Calculated properties

Compound  Space group  System  Theory  Calculated electronic band gap [eV]  measured
Cd2HgSSe2  P-3m1  -  HSE06  0.00  -
Mn4PdPt  Amm2  on the lattice of Mn4PdNi  TASK  0.00  -
InGaAlSe₃  Cm, No. 8  on the lattice of InGaAlTe3  HSE06+D3(BJ)  1.50  -
SnGe₂O₆  P3̄1m, No. 162  -  HSE06  3.42  -
In₂AsPS₆  Pmmm, No. 47  -  SCAN  1.28  -
Rb₃NbCO₈  Cm, No. 8  -  HSE06  5.57  -
Sc₆TeSe₄  C2/m, No. 12  on the lattice of Sc6TeS4  HISS  0.00  -
W₃Co₂Cu₃  P6̄2m, No. 189  -  rSCAN  0.00  -
Sn₂H₂Cl₄  P2₁/c, No. 14  at 1.5 GPa  DD-RSH-CAM  5.42  -
SrMg₄O₅  C2/m, No. 12  +4.5% biaxial strain in the (001) plane  r²SCAN  4.16  -
MgScIr4  F-43m  -1% uniaxial strain along [111]  r²SCAN+SOC  0.00  -
Sc₂GeO₄  Fd3̄m, No. 227  at 16 GPa  DD-PBE0  2.68  -
V₂Mn₄GeSi  P4/mmm, No. 123  P4/mmm order with 33% unlike pairs  HSE06  0.00  -
Mn₂FeCo₄Ni₅  Pmm2, No. 25  -1.5% biaxial strain in the (001) plane  GGA-PBEsol  0.00  -
Sr₂PbO₄  Cmce, No. 64  -  HSE06  2.63  Sr2PbO4 (orthorhombic Pbam): band gap 1.75 eV (powder, 300 K, UV-Vis diffuse reflectance)
scheelite LuVO₄  -  +2.4% uniaxial strain along [100]  vdW-DF-cx  2.48  unstrained LuVO4 (I41/amd): band gap 3.76 eV (optical absorption)
Hf₂Ru₃N₅  I4/mmm, No. 139  -  GGA-PBEsol  0.00  -
CsLaSn₂O₆  P4/mmm, No. 123  -  PBE0@PBE  3.33  -
SnPSe  Pnna  -3% biaxial strain in the (001) plane  r²SCAN  1.70  -
chalcopyrite AgAlSe₂  -  +1% biaxial strain in the (001) plane  DD-RSH-CAM  2.66  unstrained AgAlSe2 (chalcopyrite, I-42d): band gap 2.55 eV
Mn₃Co₄Si  I4/mmm, No. 139  -  LDA  0.00  -
PbGe₂Si₅  Pmm2, No. 25  at 2 GPa  HSE06  0.42  -
Mg₂SeS  P4̄m2, No. 115  -3% uniaxial strain along [100]  HSE06  3.71  -
Rb₄SnPb₃Br₁₂  I4/m, No. 87  -  HSE03  2.03  -